Calculated properties

In experiments on unstrained SiO2 (P41212), the volume is 14.27 Å³/atom (296 K, diffraction).
Task: estimate the non-SCC DFTB (tight binding) result for low cristobalite (SiO2) (-1% biaxial strain in the (100) plane).
Answer: average volume per atom 13.2 Å3/atom

Q: What does LDA give for CsNa2SbO4 (I-42m)?
A: The average volume per atom is 17.1 Å3/atom.

Task: estimate the r2SCANh result for NaCu2PSe2S2 (Fmm2).
Answer: average volume per atom 20.4 Å3/atom

Task: estimate the SCAN+rVV10 result for the gold selenide AuSe2 (P63/mmc).
Answer: average volume per atom 23.6 Å3/atom

Q: What does SevenNet-l3i5+D3(BJ) (machine-learned potential) give for ZnMg3S3Se (R3m) (+0.5% biaxial strain in the (11-20) plane)?
A: The average volume per atom is 22.5 Å3/atom.

Q: What does r²SCAN give for Zn4S3Se (P-4m2)?
A: The average volume per atom is 20.3 Å3/atom.

Q: What does PBEsol give for intermetallic BaCa2La (P4/mmm)?
A: The average volume per atom is 43.1 Å3/atom.

Q: What does r²SCAN give for Ga4AlP3As2 (R3m) (+1.5% biaxial strain in the (10-10) plane)?
A: The average volume per atom is 21.7 Å3/atom.

Task: estimate the PET-OMat-S (machine-learned potential) result for La2Cr2O3S2 (I4/mmm) (remark: not the ground state).
Answer: average volume per atom 17.1 Å3/atom

Experiment gives RbYS2 (R-3m) a volume of 26.95 Å³/atom (302 K, diffraction).
Task: estimate the sX-LDA result for the rubidium yttrium sulfide RbYS2 (P-3m1).
Answer: average volume per atom 26.4 Å3/atom

Q: What does PBEsol give for the silver copper aluminum oxide AgCuAl2O4 (P-6m2) (-1% biaxial strain in the (0001) plane)?
A: The average volume per atom is 10.3 Å3/atom.

Q: What does r²SCAN give for Ti3B2 (P4/mbm)?
A: The average volume per atom is 11.7 Å3/atom.